Computed values

AgLaO2 [P6_3/mmc], neutral silver vacancy, 32-atom supercell, elemental reference states
functional: MACE-MPA-0 (machine-learned potential)
defect formation energy: 0.78 eV

HfTiO4 [I41/a]
functional: DFT (PBEsol)
volume: 10.5 Å³ per atom

Sb4S3SeTe2, neutral Te vacancy (6-fold site) in a sheet, 20-atom cell
functional: HSEsol
remark: doubtful: the k-mesh, or the interpolation on it, may be too coarse
net spin moment of the cell: 0.500 μB

(1 0 0)-oriented Al4N3F3 surface [C2], 16.4 Å thick
functional: HSE06@PBE
ionization potential: 5.70 eV

(1 0 0)-oriented W2Ti surface [C2/m], 7.8 Å thick
functional: r2SCAN meta-GGA
remark: doubtful: it includes the strain energy of another functional's geometry
surface energy: 3.13 J/m²

(0 1 0)-oriented ordered Sn0.125Si0.875 surface [Cmm2], 9.5 Å film with H-terminated surfaces
functional: PET-MAD-S 1.6 (machine-learned potential)
surface energy relative to the bulk and H2 molecules: 0.456 J/m²

Ti4CN3 [P4/mmm], (110) surface, 10.6 Å film
functional: DFT (PBEsol)
surface energy: 1.59 J/m²

ordered WSe1.25Te0.75 [P3m1], bismuth at the selenium position (site 3 of 5), 1-in-15 replacement
functional: DFT-LDA
calculated widest gap near the Fermi level: 0.443 eV
calculated gap between filled and empty levels: 0.000 eV

Nb2TaCN2 [P3m1], chlorine at the carbon position, 1-in-4 replacement
functional: revPBE
remark: doubtful: it includes the strain energy of another functional's geometry
substitution energy: 1.43 eV

K2SnBr6 [P21/c], Se substituting for Br (site 3 of 3), 4.17% Se
functional: DFT (PBEsol)
net spin moment of the cell: 1.001 μB
largest spin moment on one atom: 0.450 μB

tetragonal double perovskite GaSr2SbO6, neutral antimony vacancy, simulation box of 40 atoms
functional: r2SCAN+rVV10
calculated widest gap near the Fermi level: 2.493 eV
calculated gap between filled and empty levels: 0.000 eV
experiment: undoped GaSr2SbO6 (I4/m): band gap = 3.52 eV (powder, 295 K, diffuse reflectance)

ordered Ta0.25Nb0.75N [Imm2]
functional: DFT (PBEsol)
lattice constant a: 2.931 Å
lattice constant b: 11.44 Å
lattice constant c: 5.078 Å
density: 10.06 g/cm³
mean distance to the nearest neighbour: 2.208 Å
shortest distance between two atoms: 2.202 Å